Calculated properties

[Stillinger-Weber (force field)] Cd1 S1 Se1 Zn1 [P63mc, hexagonal], (10-10) plane strained biaxially by +2%: volume per atom = 24.4 Å³/atom
[DFT-LDA] As1 Ga5 Sb2 Te3 [Pmm2, orthorhombic] (remark: doubtful: it includes the strain energy of another functional's geometry): ΔEf = -0.21 eV/atom
[GGA-PBEsol] keatite (SiO2), uniaxial strain ε = -0.75% along [001]: average lateral strain = 0.133 %
[DFT-LDA] Hf1 Pt2 S6 [P-31m, trigonal]: ΔEf = -0.92 eV/atom
[DFT-LDA] C2H4N2Se2 [P21/c, monoclinic]: electron band mass = 1.09 mₑ
[r²SCAN] Pt4Cu3Al [I4/mmm], +2% biaxial strain in the (001) plane, other dimensions held: calculated VBM–CBM gap = 0.00 eV
[PET-OMat-S (machine-learned potential)] SrBaBi [I4/mmm]: G_VRH = 15.88 GPa, E_Hill = 38.26 GPa, elastic constant C11 = 38.96 GPa, elastic constant C12 = 4.48 GPa, elastic constant C13 = 13.85 GPa, elastic constant C33 = 60.98 GPa
[HSE] ordered Cd0.8Zn0.2O [R3m, rhombohedral], 8 GPa: calculated lowest direct band-gap energy E_dir = 1.014 eV, median photon energy hν for optical transitions = 5.071 eV; vs measured: Cd0.8Zn0.2O (alloy, Fm-3m): optical gap 2.52 eV (film, Optical gap)
[HSE] O2 Sc1 [P42/mnm, tetragonal]: near-Fermi-level density of states (DOS, window half-width ≈ 0.2 eV) = 0.827 states/eV per atom, total-energy difference E − E_C2/m = 649.7 meV per atom
[GGA-PBEsol] CoIr2Ni3GeSi5 [Pmm2]: volume per atom = 12.3 Å³/atom
[r²SCAN] B2 CoSi, uniaxial strain ε = +0.5% along [111]: volume per atom = 10.7 Å³/atom
[GGA-PBEsol] Bi1 Th1 [P63/mmc, hexagonal]: lowest ω_opt(Γ) (< 0 if imaginary) = 80.41 cm⁻¹
[PBEsol+D3(BJ)] Al3 As4 In3 P2 [P3m1, trigonal], (0001) plane strained biaxially by -0.75%: hole effective mass (harmonic mean over directions) = 0.171 mₑ
[HSE06+BSE] B2 Ba1 Ga2 O7 [Cmcm, orthorhombic]: refractive index at 589 nm including excitonic effects = 1.825
[HSE] ordered SrSi0.25Ge0.75 [Cm, monoclinic]: calculated VBM–CBM gap = 0.00 eV
[PET-OMat-S (machine-learned potential)] Pt2CoSi [Fmmm]: G_VRH = 69.39 GPa, E_Hill = 187.2 GPa, Poisson's ratio (Hill) = 0.349, longitudinal sound velocity vl (polycrystalline) = 4.532 km s⁻¹, polycrystalline transverse sound velocity = 2.182 km s⁻¹, Debye temperature from elastic constants = 306.0 K
[DFT-LDA] NpP2 [P4/nmm]: near-Fermi-level density of states (DOS, window half-width ≈ 0.2 eV) = 1.946 states/eV per atom, DOS spin polarization near EF = 79.08 %, maximum local spin moment = 2.280 μ_B
[CHGNet 0.3.0 (machine-learned potential)] ordered In0.5Ga0.5As [R-3m, rhombohedral], (11-20) plane strained biaxially by +0.75%: elastic strain energy = -7.128 meV per atom, mean biaxial stress (tension positive) = -0.242 GPa
[rVV10] C7H8P2O2 [P-1, triclinic]: ρ = 1.440 g cm⁻³, average nearest-neighbour interatomic distance = 1.205 angstrom, lattice parameter a = 6.394 angstrom, unit-cell parameter b = 7.334 angstrom, unit cell dimension c = 10.49 angstrom, first-shell ⟨d⟩ at the P site = 1.785 angstrom
[GGA-PBEsol] TaCoSi [F-43m]: G_VRH = 119.9 GPa, E_Hill = 304.3 GPa, total-energy difference E − E_Pnma = 102.3 meV per atom, Poisson's ratio (Hill) = 0.269, longitudinal sound velocity vl (polycrystalline) = 6.077 km s⁻¹
[mBEEF] F6 Mg1 Mo1 [P-31c, trigonal]: maximum local spin moment = 1.748 μ_B
[MACE-MPA-0+D3(BJ) (machine-learned potential)] Ba2Y2Sn2O [I4/mmm] (remark: without LO-TO splitting): highest-frequency Γ mode without LO–TO splitting = 297 cm⁻¹
[evGW0@PBEsol] F8 Na3 Ta1 [C2/c, monoclinic]: calculated VBM–CBM gap = 10.12 eV
[DFT-LDA] Al1 Ge1 Ta1 [Cmcm, orthorhombic] (remark: doubtful: it includes the strain energy of another functional's geometry): ΔEf = -0.24 eV/atom
[LAK] Cd1 O3 Sn1 [R-3c, rhombohedral]: electron band mass = 0.20 mₑ
[rev-vdW-DF2] Se2 Te4 V3 [P3m1, trigonal]: net magnetic moment μ = 0.28 Bohr magnetons per atom
[HSE] Cr2AgSe4 [Fd-3m], spins parallel: maximum local spin moment = 3.133 μ_B
[PET-OMAD-S (machine-learned potential)] Lu5 S1 Sb3 [P63/mcm, hexagonal]: ΔEf = -1.19 eV/atom
[HSE06+D3] C7H6N4Se [P-1, triclinic]: calculated lowest direct band-gap energy E_dir = 2.798 eV
[GGA-PBEsol] Cr1 Cu3 [Pm-3m, cubic] (remark: not the ground state): Debye temperature from elastic constants = 368.6 K
[GGA-PBEsol] Mn2 U1 [Fd-3m, cubic] (remark: doubtful): volume per atom = 13.8 Å³/atom; vs measured: volume 15.28 Å³/atom (diffraction)
[r²SCAN] MoWB4 [R3m]: volume per atom = 9.1 Å³/atom